First-principles data

| crystal | space group | system | method | remark | result | observed |
|---|---|---|---|---|---|---|
| Cd2Sn3MgO6 | P4mm | at a pressure of 1.5 GPa | PBE+D3(BJ) | - | atomic volume 15.6 Å³/atom | - |
| beta-quartz GeO2 | P6222 | - | DFT (PBE) | - | calculated VBM–CBM gap 2.86 eV | GeO2 (amorphous): optical gap = 5.63 eV |
| TaVO4 | Cmmm | - | MACE-MPA-0 (machine-learned potential) | - | atomic volume 11.6 Å³/atom | - |
| InSc2YN4 | I4/mmm | - | DFT (PBE) | - | electron effective mass 0.33 m_0 | - |
| SiO2 | P6222 | at 6 GPa | rigid-ion Morse (force field) | - | atomic volume 13.3 Å³/atom | SiO2 (P6222) at ambient pressure: volume = 13.23 Å³/atom (diffraction) |
| PbSnBr4 | P2/m | - | DFT (LDA) | - | calculated VBM–CBM gap 1.82 eV | - |
| ordered In0.5Sc0.5N | P-4m2 | (001) in-plane biaxial strain of +1% | DFT (PBEsol) | - | energy difference ΔE with respect to the unstrained lattice 1.048 meV/atom; half-trace of the in-plane stress tensor (compression negative) 1.203 GPa | - |
| ordered HfGa0.5Al0.5 | Cmmm | - | DFT (PBE) | without LO-TO splitting | ω_max(Γ) 293 1/cm | - |
| iridium monosilicide (IrSi) | P2_13 | +0.5% uniaxial deformation along [001] | DFT (PBEsol) | - | atomic volume 13.2 Å³/atom | unstrained IrSi (Pnma): volume = 13.99 Å³/atom (diffraction) |
| Ni2Si | Fm-3m | on the lattice of Pd2Si | DFT (PBEsol) | - | density of states N(E) averaged over approximately EF ± 0.2 eV 0.837 states/eV per atom; average band velocity magnitude at EF 3.951 10⁵ m/s; elastic constant C11 46.70 GPa; elastic constant C12 59.01 GPa; elastic constant C44 40.44 GPa; maximum local spin moment 0.000 Bohr magnetons | - |
| TaLaSr2O6 | P4/mmm | - | DFT (PBEsol) | doubtful: it includes the strain energy of another functional's geometry | heat of formation -2.91 eV atom⁻¹ | - |
| nickel niobate (NiNb2O6) | P-1 | - | DFT (PBEsol) | - | heat of formation -2.20 eV atom⁻¹ | - |
| NbRuTiN3 | P3m1 | - | SCAN | - | density of states N(E) averaged over approximately EF ± 0.2 eV 0.310 states/eV per atom | - |
| ordered HfSn0.5Si0.25Ge0.25O4 | P-4m2 | -0.8% uniaxial deformation along [110] | DFT (r2SCAN) | - | lattice parameter a 6.681 Å; c lattice constant 6.465 Å; theoretical density 7.528 g/cm³; average nearest-neighbor distance ⟨dNN⟩ 1.856 Å; smallest first-neighbour distance of germanium 1.756 Å; maximum first-shell bond length around germanium 1.756 Å | - |
| Li2IrO3 | C2/m | +2% uniaxial strain along [001] | SevenNet-0 (machine-learned potential) | - | energy difference ΔE with respect to the unstrained lattice 0.736 meV/atom; uniaxial normal stress (compression negative) 0.892 GPa | - |
| sarcopside Fe3P2O8 | P2_1/c | - | PBE+U | - | maximum local spin moment 3.760 Bohr magnetons | - |
| Mg2SnGeO6 | Cm | -1% biaxial strain in the (100) plane | rigid-ion Morse (force field) | - | energy difference ΔE with respect to the unstrained lattice 1.519 meV/atom; half-trace of the in-plane stress tensor (compression negative) -2.045 GPa | - |
| ScSbSe2Te | R3m | +0.75% uniaxial strain along [1-100] | r²SCAN+rVV10 | - | atomic volume 27.4 Å³/atom | - |
| ordered CaSn0.5Ge0.5F4 | P4mm | - | optB86b-vdW | doubtful: it includes the strain energy of another functional's geometry | heat of formation -3.12 eV atom⁻¹ | - |
| Pd2PtFe | Fm-3m | - | BLYP | - | net magnetic moment μ 0.99 μB/atom | - |
| CdVO3 | Cmcm | started as Cmc21 | MACE-MPA-0 (machine-learned potential) | - | total energy with respect to the Cmcm structure 0.00 meV/atom | - |
| ordered In0.75Al0.25Sb | Pmm2 | - | DFT (PBEsol) | doubtful: the gap is so narrow that the bands may be crossed or inverted | calculated smallest valence-to-conduction band gap at the same k-point 0.119 eV | - |
| Bi2SbNi3O9 | C2/m | - | PBE+U | - | maximum local spin moment 1.760 Bohr magnetons | - |
| Zn5CoO6 | Cm | - | DFT (PBE) | not the ground state | heat of formation -1.28 eV atom⁻¹ | - |